Simulation summary

With HSE, we obtain for ordered Zn0.25Cd0.75O (#215) a theoretical band gap of 1.20 eV. As measured, Zn0.25Cd0.75O (alloy, Fm-3m) has an optical gap of 2.8 eV.

Calculations on Ba2SmCu3O7 (Pmmm) with HSE yield a theoretical band gap of 0.00 eV.

With GGA-PBE, we obtain for Cu2OSe (#115) (biaxially strained by -0.8% in the (001) plane) a theoretical band gap of 0.00 eV.

With PBE+D2, we obtain for corundum-type V2O3 (#167) a theoretical band gap of 0.00 eV. In experiments on V2O3 (C2/c), the band gap is 0.6 eV (at an unstated temperature).

With GGA-PBE, we obtain for AgCdN (P63/mmc) a theoretical band gap of 0.00 eV.

With revPBE, we obtain for SiO2 (#141) (+4.5% (100) biaxial strain, out-of-plane dimension fixed) a theoretical band gap of 4.59 eV. In the lab, unstrained SiO2 (phase not stated) shows a band gap of 9.0 eV (indirect).

With HSE06@PBE, we obtain for Cd3SeTe2 (#44) (biaxially strained by +2.25% in the (001) plane) a theoretical band gap of 1.22 eV.

Calculations on macedonite (PbTiO3) (uniaxial strain ∥ [110]: +1.6%, transverse dimensions constant) with GW (G₀W₀@LDA) yield a theoretical band gap of 3.20 eV.